{"formula": "Mg3BN3", "sg": "P4/mmm", "case": "-1.5% biaxial strain in the (001) plane", "xc": "PET-OMat-S (machine-learned potential)", "remark": "without LO-TO splitting", "ω_max(Γ) [1/cm]": 1728}
{"formula": "TaSiP", "sg": "P4/nmm", "xc": "SG4", "calculated band gap [eV]": 0.0}
{"formula": "Mg2SnO4", "sg": "Cmc21", "xc": "GGA-PBEsol", "wavenumber of the lowest-lying optical phonon at the Brillouin zone centre (negative if imaginary) [1/cm]": -27.06, "mean high-frequency relative permittivity": 3.881, "zero-frequency electronic refractive index (directional average)": 1.970}
{"formula": "zinc-blende GaN", "sg": "F-43m", "case": "+3% biaxial strain in the (110) plane", "xc": "optB88-vdW", "average volume per atom [Å³ per atom]": 12, "observed": "unstrained GaN (P63mc): volume 11.52 Å³/atom (diffraction)"}
{"formula": "ordered Ge0.8Si0.2", "sg": "C2/m", "xc": "GGA-PBEsol", "wavenumber of the lowest-lying optical phonon at the Brillouin zone centre (negative if imaginary) [1/cm]": 67.20, "directionally averaged lattice thermal conductivity κL at room temperature [W/m-K]": 37.00, "isotopically pure lattice thermal conductivity κ_pure at room temperature, averaged over x, y and z [W/m-K]": 41.33}
{"formula": "KSrAs", "sg": "F-43m", "xc": "SevenNet-l3i5 (machine-learned potential)", "remark": "without LO-TO splitting", "ω_max(Γ) [1/cm]": 137}
{"formula": "BaAu2Ga2", "sg": "I4/mmm", "xc": "HSE12s", "remark": "without LO-TO splitting", "ω_max(Γ) [1/cm]": 160}
{"formula": "Ta2P", "sg": "P-62m", "xc": "PET-OMat-S (machine-learned potential)", "remark": "without LO-TO splitting", "ω_max(Γ) [1/cm]": 445}
{"formula": "ordered In0.5Al0.5N", "sg": "R-3m", "case": "+2.4% biaxial strain parallel to (0001)", "xc": "MN15-L", "calculated smallest valence-to-conduction band gap at the same k-point [eV]": 2.373, "observed": "In0.5Al0.5N (alloy, wurtzite, P63mc): optical gap 2.56 eV (film, sputtered on sapphire, degenerate n-type 10^20-10^21 cm-3, Burstein-Moss shifted)"}
{"formula": "MgZnO2", "sg": "C2/m", "xc": "HSEsol", "calculated smallest valence-to-conduction band gap at the same k-point [eV]": 4.168, "observed": "MgZnO2 (alloy, P63mc): band gap 4.5 eV (film)"}
{"formula": "YSc2N", "sg": "R-3m", "xc": "GGA-PBEsol", "wavenumber of the lowest-lying optical phonon at the Brillouin zone centre (negative if imaginary) [1/cm]": 49.05, "ρph(300 K) in the ab plane [μΩ cm]": 117.7, "300 K lattice-scattering resistivity along c [μΩ cm]": 188.0, "EPC constant λ": 0.913, "electron mean free path at room temperature [nm]": 1.607}
{"formula": "Ni5AuAg2", "sg": "Fmm2", "xc": "MACE-MPA-0 (machine-learned potential)", "B0 [GPa]": 138}
{"formula": "Hf2Ti2Al3", "sg": "P6/mmm", "xc": "GGA-PBEsol", "electrical resistivity at 300 K [μΩ cm]": 27}
{"formula": "Ca2AlSi", "sg": "Amm2", "xc": "GGA-PBEsol", "wavenumber of the lowest-lying optical phonon at the Brillouin zone centre (negative if imaginary) [1/cm]": 150.5, "EPC constant λ": 0.202, "electron mean free path at room temperature [nm]": 8.911}
{"formula": "TiPd5Sb", "sg": "P4/mmm", "xc": "PBEsol+DMFT", "highest long-lived on-site d-electron moment in the paramagnetic (PM) phase [μ_B]": 0.209, "largest instantaneous d-shell magnetic moment [μ_B]": 1.591, "quasiparticle mass renormalization": 1.149}
{"formula": "NiPtSb2", "sg": "P-3m1", "xc": "HSE", "average volume per atom [Å³ per atom]": 19}
{"formula": "Sc6TeO12", "sg": "R-3", "xc": "GGA-PBEsol", "density [g/cm3]": 4.581, "average nearest-neighbor distance ⟨dNN⟩ [angstrom]": 1.996, "unit-cell edge length a [angstrom]": 9.219, "unit-cell parameter c [angstrom]": 8.707, "average distance from Sc to its 7 nearest neighbors [angstrom]": 2.197, "observed": "a = 9.245, c = 8.734 Å (rhombohedral, 298 K, powder XRD)"}
{"formula": "MgPbF6", "sg": "R-3", "xc": "QSGW", "calculated band gap [eV]": 6.9}
{"formula": "MoPt2-type VPt2", "sg": "Immm", "case": "-1% biaxial strain in the (001) plane", "xc": "GGA-PBEsol", "calculated band gap [eV]": 0.0}
{"formula": "ordered PbSe0.25Te0.75", "sg": "P4/mmm", "case": "-3% biaxial strain parallel to (110)", "xc": "GFN1-xTB (tight binding)", "average volume per atom [Å³ per atom]": 27}
{"formula": "CaMg2NBi", "sg": "P4/mmm", "case": "at the lattice parameters of CaMg2NSb", "xc": "r²SCAN", "average nearest-neighbor distance ⟨dNN⟩ [angstrom]": 2.420, "mean Bi-site bond distance (CN = 12) [angstrom]": 3.209}
{"formula": "antifluorite Rb2O", "sg": "Fm-3m", "xc": "PET-MAD-S 1.6+D3(BJ) (machine-learned potential)", "average volume per atom [Å³ per atom]": 25, "observed": "volume 25.52 Å³/atom (diffraction)"}
{"formula": "SiSeS", "sg": "P21", "xc": "r2SCAN+D4", "E_mix (ref. SiS2 and SiSe2, both P21/c) [meV/atom]": 4.945}
{"formula": "VBiO5", "sg": "C2/c", "xc": "PET-OMAD-S (machine-learned potential)", "average volume per atom [Å³ per atom]": 16}